Calculated properties

1. InAg5Sb [P4/mmm]: BEEF-vdW volume 21.9 Å³/atom
2. ordered In0.5Al0.5P [P-4m2], +1.5% biaxial strain in the (110) plane, other dimensions held: mBJ calculated smallest direct gap 2.347 eV; vs lab value: In0.5Al0.5P (zincblende random alloy, F-43m): smallest direct gap 2.6 eV (film, low-temperature optical absorption)
3. Sn2Ge2SSe3 [R3m], +0.75% uniaxial strain along [11-20]: r2SCAN energy relative to the unstrained cell 0.209 meV/atom, uniaxial stress, positive in tension 0.352 GPa
4. RuGa2 [Fddd]: WC (remark: doubtful: the gap is so narrow that the bands may be crossed or inverted) calculated band gap 0.13 eV; vs lab value: band gap 0.42 eV
5. LaBa3O4 [C2/m], -3% biaxial strain in the (001) plane: SevenNet-0 (machine-learned potential) lowest optical phonon at the zone centre (negative if imaginary) 57.46 cm⁻¹
6. InSiO3 [P-31m]: r2SCAN0 calculated smallest direct gap 4.542 eV
7. TiO2(B), +1.5% uniaxial strain along [001]: r2SCAN lowest optical phonon at the zone centre (negative if imaginary) 131.4 cm⁻¹, mean electronic relative permittivity 5.514, long-wavelength refractive index (mean over directions) 2.348; vs lab value: unstrained TiO2 (phase not stated): refractive index 2.9 (at 488 nm, 298 K); unstrained TiO2 (rutile, P42/mnm): electronic permittivity 7.37 (weighted mean over directions)
8. Hf3S5Te [R3]: rev-vdW-DF2 calculated band gap 0.72 eV
9. Ga2InSb3 [Cmc21]: AK13 hole mass (harmonic mean over directions) 0.076 m_e
10. spinel Ge3N4, -2% uniaxial strain along [001]: HSE06 (remark: without LO-TO splitting) top optical phonon 887 cm-1; vs lab value: unstrained Ge3N4 (Fd-3m): highest zone-centre phonon 856 cm⁻¹ (powder, Raman spectroscopy)
11. BaSe3 [Cmcm]: PBEsol shear modulus (Hill average) 8.32 GPa, Young's modulus (Hill average) 22.02 GPa, Poisson's ratio (Hill average) 0.324, longitudinal speed of sound in a polycrystal 2.568 km/s, transverse speed of sound in a polycrystal 1.311 km/s, elastic Debye temperature 137.6 K
12. KF2 [R-3m]: r2SCAN (remark: without LO-TO splitting) top optical phonon 548 cm-1